| crystal | symmetry | case | method | remark | result | experimental value |
|---|---|---|---|---|---|---|
| ReMo2 | #69 | (001) slab, 6.6-Å-thick slab | DFT (PBEsol) | - | E_vac − E_F 4.82 eV | - |
| PbSrTe2 | #166 | (11-20) slab, 9.4-Å-thick slab | DFT (PBEsol) | - | electron affinity 3.05 eV | - |
| CrSb2 | Pnnm | - | DFT (PBE) | not the ground state | lattice parameter a 5.966 Å; unit-cell edge length b 6.895 Å; c-axis length 3.458 Å; density 6.900 g/cm3; avg. NN distance r_NN 2.725 Å; shortest interatomic distance 2.725 Å | a = 6.02 Å (γ oP6, on the paper's own axes), density 7.25 g/cm³ (loellingite, 80 K) |
| Ga2In4Se3S3 | - | 2D sheet | DFT (PBEsol) | - | electron affinity 4.60 eV | - |
| Co5Fe2 | #12 | (100) slab, 4.1-Å-thick slab | EAM (force field) | - | surface energy γ 1.99 J/m2 | - |
| RuMoN2 | #194 | - | DFT (PBEsol) | - | lattice parameter a 2.848 Å; c-axis length 11.08 Å; density 9.605 g/cm3; avg. NN distance r_NN 2.129 Å; shortest interatomic distance 2.107 Å | - |
| LiHg3 | P63/mmc | - | DFT (PBEsol) | - | theoretical band gap 0.00 eV | band gap 0 eV (DO_19, a metal, no gap) |
| CuNi | #12 | - | vdW-DF-C09 | - | total magnetic moment per atom 0.02 μB/atom | - |
| monoclinic HfO2 | #14 | O-site P (3-fold site), on 1 of 16 sublattice sites | optB86b-vdW | - | theoretical width of the largest electronic gap close to E_F 1.745 eV; theoretical energy separation between the highest filled and lowest empty states 0.617 eV | undoped HfO2 (P21/c): band gap 5.9 eV |
| InSc4N5 | #12 | - | MACE-MPA-0 (machine-learned potential) | - | volume 11.7 Å^3/atom | - |
| GaIn2AlO6 | #146 | - | LAK | doubtful: it includes the strain energy of another functional's geometry | formation energy -2.33 eV per atom | - |
| Ga2SeS | #164 | neutral S self-interstitial, pure-element reservoirs, 32-atom supercell | PBE+D3(BJ) | - | formation enthalpy 0.23 eV | - |
| B2NP | #160 | (11-20) slab, 4.3-Å-thick slab | DFT-LDA | doubtful | E_vac − E_F 5.80 eV | - |
| TiSiC2 | #156 | Ti-site In (site 3 of 3), on 1 of 9 sublattice sites | DFT-LDA | doubtful: it includes the strain energy of another functional's geometry | substitution energy E_sub 3.22 eV | - |
| Ge2SSe | #11 | 2D sheet, N = 2 layers | MS2 | - | electron affinity 3.47 eV | - |
| B4N2AsP | P1 | C substituting for N (site 1 of 2), 12.5% C | GFN1-xTB (tight binding) | - | electronic density of states near the Fermi level (within about 0.4 eV) 0.108 states/eV per atom | - |